Simulation summary

At the r2SCAN meta-GGA level, Y₂ScAlN₄ (space group P2/m, monoclinic) shows a lowest zone-center optical phonon frequency (negative if imaginary) of -60.60 cm⁻¹. At the DFT (PBE) level, Nb₃CN₂ (space group P-6m2, hexagonal) shows a calculated band gap of 0.00 eV. According to DFT (PBEsol), CaCdZnO3 (space group P3m1) has a lattice parameter a of 3.513 angstrom, a lattice parameter c of 16.86 angstrom, a D_calc of 4.900 g/cm3, a mean nearest-neighbour (NN) spacing of 2.081 angstrom, a shortest Ca–X distance (X in the first shell) of 2.160 angstrom and a largest Ca–ligand distance in the first coordination shell of 2.256 angstrom. At the PW91 level, SnWO₅ (space group Amm2, orthorhombic) (remark: doubtful: it includes the strain energy of another functional's geometry) shows a formation energy per atom of -1.80 eV/atom. According to PBE0@PBE, Zn2SSe (space group P3m1) has a calculated band gap of 3.06 eV. According to MACE-MPA-0 (machine-learned potential), Ca₄BiSbO (space group I4mm, tetragonal) has an elastic modulus C44 of 29.28 GPa. At the RPBE level, CsLiMoSe₄ (space group F-43m, cubic) (remark: doubtful) shows a reciprocal of the direction-averaged inverse hole effective mass of 1.164 mₑ. At the MACE-MPA-0 (machine-learned potential) level, LaB6 (space group Pm-3m) (at 6 GPa) shows a volume per atom of 10.1 Å3/atom. As measured, LaB6 (Pm-3m) at ambient pressure has a volume of 10.26 Å³/atom (diffraction). According to DFT (PBEsol), ThSi (space group P63/mmc) (-3% uniaxial strain along [0001]) has a mean lateral strain ε_lat of 0.481 %. According to r2SCAN meta-GGA, ZrMoCSi (space group R3m, rhombohedral) has a volume per atom of 14.5 Å3/atom. At the DFT (PBEsol) level, double perovskite Ba2ScTaO6 (space group Fm-3m) shows an ε(0) of 41.9. According to DFT (PBEsol), Al8P3NAs4 (space group R3m) has a volume per atom of 20.0 Å3/atom. At the DFT (PBE) level, zinc-blende CdTe (space group F-43m) shows a bulk modulus B0 of 35 GPa. In the lab, it shows a bulk modulus of 43.7 GPa. According to MACE-MPA-0 (machine-learned potential), LaPb₂TaO₆ (space group C2/m, monoclinic) (biaxially strained by +1.5% in the (001) plane) has a volume per atom of 15.9 Å3/atom. At the DFT (PBE) level, Lu₂FeGe₃ (space group P6₃/mmc, hexagonal) shows a lattice parameter a of 8.294 angstrom and a lattice parameter c of 7.584 angstrom. According to r2SCAN meta-GGA, AlB2-type MgB₂ (space group P6/mmm, hexagonal) has a volume per atom of 9.5 Å3/atom. Experimentally, MgB2 (P6/mmm) has a volume of 9.68 Å³/atom (diffraction). At the PET-MAD-S 1.6 (machine-learned potential) level, VWO4 (space group I-4m2) shows a volume per atom of 10.3 Å3/atom. According to MACE-MPA-0 (machine-learned potential), Cd₄As₂Se (space group P-6m2, hexagonal) (remark: without LO-TO splitting) has a maximum zone-center phonon frequency (no LO-TO splitting) of 257 cm⁻¹. At the PET-MAD-S 1.6 (machine-learned potential) level, Ge3Si5 (space group Amm2) shows a volume per atom of 21.1 Å3/atom. At the DFT (PBEsol) level, KCaCO₃F (space group P-6m2, hexagonal) (remark: doubtful) shows a reciprocal of the direction-averaged inverse hole effective mass of 1.308 mₑ. At the PBE+D3(BJ) level, AlNbN₂Br₂ (space group Pm, monoclinic) (biaxially strained by +0.5% in the (100) plane) shows a strain energy of 0.682 meV per atom and a ⟨σ∥⟩ (tension positive) of 1.419 GPa. At the r2SCAN meta-GGA level, TiSiO4 (space group P2) shows a volume per atom of 16.3 Å3/atom. At the WC+SOC level, body-centered cubic Nb shows an average DOS within approximately ±0.2 eV of the Fermi level of 1.473 states/eV per atom and an avg. Fermi velocity vF of 5.728 10⁵ m/s. According to DFT (PBE), NbRuNiSi2 (space group I-4m2) has a formation energy per atom of -0.50 eV/atom. According to PET-MAD-S 1.6 (machine-learned potential), In₄PAs₃ (space group Amm2, orthorhombic) has a volume per atom of 27.7 Å3/atom. According to DFT (PBE), HfZrNb₃N₅ (space group Imm2, orthorhombic) has a D_calc of 9.144 g/cm3, a mean nearest-neighbour (NN) spacing of 2.220 angstrom, a lattice parameter a of 3.156 angstrom, a b-axis lattice constant of 4.464 angstrom, a lattice parameter c of 15.95 angstrom and a mean Nb-site bond distance (CN = 6) of 2.238 angstrom. At the DFT (PBE) level, ScTaO₄ (space group Cmc2₁, orthorhombic) (+2.4% [100] uniaxial strain) shows a volume per atom of 13.2 Å3/atom. At the AM05 level, Ag (space group Im-3m, cubic) shows an average DOS within approximately ±0.2 eV of the Fermi level of 0.279 states/eV per atom, an avg. Fermi velocity vF of 13.74 10⁵ m/s and a relative energy vs. the R-3m polymorph of 28.86 meV per atom. According to DFT (PBE), CaTaO₃ (space group Pm-3m, cubic) (-1.5% [110] uniaxial strain) has an average DOS within approximately ±0.2 eV of the Fermi level of 0.226 states/eV per atom. According to r2SCAN meta-GGA, NaMnO₂ (space group C2/m, monoclinic) (using the NaNiO₂ cell parameters) has a mean nearest-neighbour (NN) spacing of 2.006 angstrom and a mean Mn-site bond distance (CN = 6) of 2.027 angstrom. At the SevenNet-0 (machine-learned potential) level, LiScTe₂ (space group R3m, rhombohedral) shows a shear modulus (VRH average) of 6.27 GPa, an aggregate Young's modulus Y (VRH) of 17.02 GPa, an elastic modulus C11 of 28.14 GPa, an elastic modulus C12 of 16.60 GPa, an elastic modulus C13 of 14.08 GPa and an elastic modulus C33 of 33.42 GPa. At the DFT-LDA level, a 2D sheet of NiO (in-plane εxx = εyy = -2%) shows a net magnetization of 0.30 μB/atom.